## GeO2 (C2/c)
SevenNet-l3i5+D3(BJ) (machine-learned potential) results
volume per atom: 15.2 A^3/atom
measured: GeO2 (P42/mnm): volume 9.26 Å³/atom (diffraction)

## Mg4PbSiO8 (F-43m)
PBE0 results
theoretical energy band gap: 4.14 eV

## GaB2N2P (P3m1), lattice parameters set to AlB2N2P values
PBEsol results
theoretical energy band gap: 0.57 eV

## Hf4Cr2CN (P-3m1)
PBE results
ΔH_f: -0.43 eV per atom

## SnO (stannous oxide) (Pmn2_1), +2% axial strain in the [001] direction
revPBE+D3(BJ) results
remark: doubtful: it relaxed to a cell whose proportions differ from the given one's by over 8%
theoretical smallest direct gap: 1.656 eV
measured: unstrained SnO (P4/nmm): smallest direct gap 2.27 eV

## Mg2CdPb (Pmm2), -1% biaxial strain in the (100) plane
PBE results
remark: doubtful: the k-mesh, or the interpolation on it, may be too coarse
near-Fermi-level density of states (DOS, window half-width ≈ 0.2 eV): 0.358 states/eV per atom
mean Fermi velocity ⟨v_F⟩: 9.629 10⁵ m/s

## Ga5AlP6 (Cm), -2% (001) biaxial strain
PBEsol results
orientationally averaged effective hole mass (harmonic average): 0.242 m₀
strain energy: 10.56 meV/atom
average in-plane normal stress (+ tensile, − compressive): -4.173 GPa

## Ga5Sb4As (I-4m2)
PBE results
ΔH_f: -0.18 eV per atom

## CoNi3B2 (Fmm2), +2% axial strain along [001] at fixed cross-section
PBEsol results
magnetic moment: 0.12 μB per atom

## SnSi4Ge5 (I-4), -1.6% axial strain in the [001] direction
GLLB-SC results
conduction-band effective mass: 0.27 m₀

## Pr2Ni3Ge5 (Ibam)
PBE results
volume per atom: 17.6 A^3/atom

## Rb2BiNbO6 (Fm-3m)
PET-OMAD-S (machine-learned potential) results
Voigt–Reuss–Hill shear modulus: 92.88 GPa
polycrystalline Young's modulus (Hill): 227.4 GPa
elastic stiffness c11: 298.7 GPa
elastic stiffness c12: 56.56 GPa
elastic stiffness c44: 77.70 GPa
ν_VRH: 0.224

## Mg3Sb2 (magnesium antimonide) (P-3m1), -0.5% (11-20) biaxial strain
r2SCAN results
volume per atom: 26.0 A^3/atom
measured: unstrained Mg3Sb2 (P-3m1): volume 26.18 Å³/atom (diffraction)

## In3BAs4 (R3m)
GFN1-xTB (tight binding) results
volume per atom: 23.9 A^3/atom

## Pb2ZrTiO6 (PZT 50/50) (P4mm), -1% (001) biaxial strain
PBEsol results
perpendicular strain ε_⊥ along the (001) normal: 1.952 %

## Mg3CTe (Pm-3m), (001) plane strained biaxially by +1.6%, remaining dimensions unchanged
PBE results
theoretical energy band gap: 0.77 eV

## CdHgS2 (P-4m2), +6.75% [110]/[001] shear strain
r2SCAN results
softest optical mode frequency at q = 0 (negative if unstable): 32.19 cm^-1

## TiCr2MoN4 (Pmm2)
PW91 results
remark: doubtful: the smearing may have much effect on the result
maximum atom-resolved spin moment: 0.000 μ_B

## fcc copper
PBE results
volume per atom: 12.0 A^3/atom
measured: volume 11.81 Å³/atom (diffraction)

## AgBiPCl, freestanding sheet, under an in-plane biaxial strain of +2%
rSCAN results
theoretical smallest direct gap: 0.909 eV

## SrCu2S2 (I4/mmm)
PBEsol results
softest optical mode frequency at q = 0 (negative if unstable): 80.42 cm^-1

## La2ScTaO7 (Cmmm), lattice parameters set to La2LuTaO7 values
SCAN results
remark: doubtful
orientationally averaged effective hole mass (harmonic average): 1.387 m₀

## rock-salt tin monophosphide (Fm-3m), +4.5% axial strain along [001] at fixed cross-section
PBE results
near-Fermi-level density of states (DOS, window half-width ≈ 0.2 eV): 0.355 states/eV per atom
mean Fermi velocity ⟨v_F⟩: 12.53 10⁵ m/s
strain energy: 17.55 meV/atom
longitudinal stress in uniaxial tension (+) or compression (−): 5.421 GPa

## EuScCu12As7 (P-6)
PBE+U results
a-axis length: 9.868 Å
length of lattice vector c: 3.962 Å

## Zn4HfSnO8 (P2/m)
r2SCAN results
ΔH_f: -2.14 eV per atom

## NaLiSO (P3m1)
PBE results
volume per atom: 17.1 A^3/atom

## Ga6AsSb5 (Cm), +2.25% [001]/[010] shear strain
PBE results
theoretical energy band gap: 0.00 eV

## Ru4Pt2NiAl7 (P4mm), at 4 GPa
TPSS results
theoretical energy band gap: 0.00 eV

## TaNbCN (Cm)
MACE-MPA-0 (machine-learned potential) results
Voigt–Reuss–Hill shear modulus: 152.5 GPa
polycrystalline Young's modulus (Hill): 395.3 GPa
ν_VRH: 0.296
longitudinal sound velocity v_l (polycrystalline): 6.827 km s⁻¹
transverse sound velocity v_t of the polycrystalline aggregate: 3.673 km s⁻¹
Debye characteristic temperature from elastic data: 548.7 K

## Li6ZnO4 (P4_2/nmc), +1.5% (001) biaxial strain
rigid-ion Morse (force field) results
remark: without LO-TO splitting
highest phonon wavenumber at q = 0 (without LO–TO splitting): 718 cm^-1

## LaPt3B (Pm-3m), at 4 GPa
PBE results
a-axis length: 4.393 Å
density: 14.40 g/cm3
average nearest-neighbour interatomic distance: 2.378 Å
⟨d_NN⟩ (Pt site, 2-fold coordination): 2.196 Å

## Janus SnSSe, -1% (0001) biaxial strain
PET-OMAD-S+D3(BJ) (machine-learned potential) results
strain energy: 1.699 meV/atom
average in-plane normal stress (+ tensile, − compressive): -1.227 GPa